{"formula": "GaHf2C", "sg": "R3m", "xc": "SCAN+rVV10", "remark": "doubtful: the average over energy may be far from the value at the Fermi level itself, and can even change the other way", "DOS near EF (about ±0.2 eV) [states/eV per atom]": 0.245}
{"formula": "NiCuPt", "sg": "P3m1", "xc": "DFT-PBEsol", "heat of formation [eV atom⁻¹]": 0.06}
{"formula": "Co4NaF13", "sg": "I-4", "xc": "PBE+U", "lattice parameter along the a axis [Å]": 9.347, "c lattice constant [Å]": 4.833}
{"formula": "TaCoSi", "sg": "R-3m", "xc": "r2SCAN-L", "remark": "doubtful: the gap is so narrow that the bands may be inverted", "electron effective mass m* [mₑ]": 2.19}
{"formula": "In5Sb3S3", "sg": "Pmm2", "xc": "hybrid DFT (HSE06)", "theoretical band gap Eg [eV]": 0.35}
{"formula": "trirutile V2WO6", "case": "+1.5% uniaxial strain along [100]", "xc": "DFT (r2SCAN)", "magnetic moment [μ_B/atom]": 0.44}
{"formula": "Mn2Ni3Co", "sg": "P3m1", "xc": "MACE-MPA-0 (machine-learned potential)", "elastic modulus C44 [GPa]": 72.48, "polycrystalline Poisson's ratio ν (Hill average)": 0.294, "longitudinal sound speed in the polycrystalline material [km s⁻¹]": 5.752, "polycrystalline transverse sound velocity [km s⁻¹]": 3.107, "Debye temperature (elastic) [K]": 462.4}
{"formula": "Sc2OS2", "sg": "P4/nmm", "xc": "rVV10", "remark": "without LO-TO splitting", "ω_max(Γ) [1/cm]": 572}
{"formula": "SnLiRbF6", "sg": "P312", "xc": "DFT (r2SCAN)", "heat of formation [eV atom⁻¹]": -2.98}
{"formula": "Cu2GeSe3", "sg": "Cc", "case": "-1% uniaxial strain along [100]", "measured": "unstrained Cu2GeSe3 (Cc): volume 21.48 Å³/atom (293 K, diffraction)", "xc": "PET-OMat-S (machine-learned potential)", "average volume per atom [Å3/atom]": 22.2}
{"formula": "TaGaSrO5", "sg": "C2/c", "case": "+1.5% uniaxial strain along [010]", "xc": "hybrid DFT (HSE06)", "average volume per atom [Å3/atom]": 13.8}
{"formula": "high-temperature BaSiO3", "case": "at 3 GPa", "xc": "DFT-PBEsol", "theoretical direct gap Eg,dir [eV]": 5.094}
{"formula": "SnInSb", "sg": "F-43m", "xc": "vdW-DF-cx", "average volume per atom [Å3/atom]": 31.3}
{"formula": "MoCr4N3", "sg": "P6_3/mmc", "xc": "AM05+SOC", "DOS near EF (about ±0.4 eV) [states/eV per atom]": 0.917, "maximum spin magnetic moment on a single atom [Bohr magnetons]": 2.258, "maximum absolute local orbital moment [Bohr magnetons]": 0.021}
{"formula": "PdPtRhCr", "sg": "P4mm", "case": "-1.5% biaxial strain in the (100) plane", "xc": "DFT-PBEsol", "magnetic moment [μ_B/atom]": 0.00}
{"formula": "MgZn3STe3", "sg": "Amm2", "case": "+1% uniaxial strain along [100]", "xc": "GW (G0W0 from PBE)", "theoretical band gap Eg [eV]": 1.37}
{"formula": "SnMoZrS6", "sg": "P3m1", "xc": "rev-vdW-DF2", "DOS near EF (about ±0.2 eV) [states/eV per atom]": 0.233}
{"formula": "Ni5Fe3", "sg": "R-3m", "xc": "PET-OMat-S (machine-learned potential)", "heat of formation [eV atom⁻¹]": -0.02}
{"formula": "Mo2In2C", "sg": "P63/mmc", "xc": "DFT (LDA)", "DOS near EF (about ±0.2 eV) [states/eV per atom]": 0.534}
{"formula": "InGaP2", "sg": "P3m1", "case": "+1.5% biaxial strain in the (0001) plane", "xc": "vdW-DF-cx", "harmonic mean of the directional hole effective masses [mₑ]": 0.164}
{"formula": "TaSr6Se8", "sg": "Fm-3m", "xc": "LAK", "DOS near EF (about ±0.4 eV) [states/eV per atom]": 0.468}
{"formula": "Mo3VS7Se", "sg": "P3m1", "case": "on the lattice of VSn3S7Se", "xc": "hybrid DFT (HSE06)", "magnetic moment [μ_B/atom]": 0.41}
{"formula": "Ni4Mn", "sg": "I4/m", "xc": "DFT (LDA)", "remark": "doubtful", "heat of formation [eV atom⁻¹]": 0.00}
{"formula": "Mn8PtPdCo2", "sg": "C2/m", "case": "on the lattice of Co2PdPtNi8", "xc": "DFT-PBEsol", "remark": "doubtful", "DOS near EF (about ±0.4 eV) [states/eV per atom]": 1.050, "spin polarization near the Fermi level [%]": -0.74, "maximum spin magnetic moment on a single atom [Bohr magnetons]": 1.988}
{"formula": "V2Ni4Ge5", "sg": "Ibam", "case": "on the lattice of Ti4V2Ge5", "xc": "DFT (r2SCAN)", "mean nearest-neighbour (NN) spacing [Å]": 2.417, "mean radius of the first coordination shell around the nickel site [Å]": 2.820}
{"formula": "MnSrCl4", "sg": "P2/m", "xc": "DFT (LDA)", "magnetic moment [μ_B/atom]": 0.83}
{"formula": "Mn2VGe", "sg": "P4/mmm", "case": "-1.2% biaxial strain in the (100) plane", "xc": "AM05", "magnetic moment [μ_B/atom]": 0.22}
{"formula": "Hg4SSeTe2", "sg": "I-4", "case": "+0.8% biaxial strain in the (100) plane", "xc": "DFT (r2SCAN)", "average volume per atom [Å3/atom]": 31.6}
{"formula": "Ga2IrFeLa", "sg": "I-4m2", "case": "on the lattice of LaFeIrSi2", "xc": "DFT-PBEsol", "theoretical band gap Eg [eV]": 0.00}
{"formula": "GaAlIn8P6Sb4", "sg": "C2", "case": "+3% shear strain between [100] and [010]", "xc": "hybrid DFT (HSE06)", "mean nearest-neighbour (NN) spacing [Å]": 2.593, "smallest first-neighbour distance of antimony [Å]": 2.625, "longest Sb–X distance (X = first-shell neighbor) [Å]": 2.785}
{"formula": "Al2TeS", "sg": "P4/mmm", "xc": "PET-OMat-S (machine-learned potential)", "remark": "without LO-TO splitting", "ω_max(Γ) [1/cm]": 280}
{"formula": "Cd4CuPd5", "sg": "P4/mmm", "xc": "SG4", "remark": "doubtful", "DOS near EF (about ±0.2 eV) [states/eV per atom]": 0.283}